Simulation summary

Q: What does DFT-r2SCAN give for CaMn3SiGe3O12 (R-3) (remark: not the ground state)?
A: The enthalpy of formation is -2.1 eV atom⁻¹.

Task: estimate the DFT-PBEsol result for Ru2Ni2Ge3Si (Pm).
Answer: enthalpy of formation -0.4 eV atom⁻¹

Q: What does MACE-MPA-0 (machine-learned potential) give for trigonal RhPt4Ag3 (No. 156)?
A: The enthalpy of formation is 0.1 eV atom⁻¹.

Task: estimate the DFT-HSE06 result for trigonal Mg2Cu (No. 164) (remark: doubtful: it includes the strain energy of another functional's geometry).
Answer: enthalpy of formation 0.1 eV atom⁻¹
In the lab, Mg2Cu (Fddd) shows a formation enthalpy of -29.41 kJ/mol (calorimetry).

Q: What does MACE-MPA-0 (machine-learned potential) give for trigonal LaBiGeN2O2 (No. 156)?
A: The enthalpy of formation is -1.0 eV atom⁻¹.

Task: estimate the optB88-vdW result for rhombohedral In7P4Sb3 (No. 160).
Answer: enthalpy of formation -0.1 eV atom⁻¹

Q: What does MACE-MPA-0 (machine-learned potential) give for hexagonal MgCdZnS3 (No. 186)?
A: The enthalpy of formation is -0.9 eV atom⁻¹.

Task: estimate the DFT-HSE06 result for hexagonal Y2TiCu6 (No. 191) (remark: doubtful: it includes the strain energy of another functional's geometry).
Answer: enthalpy of formation 0.0 eV atom⁻¹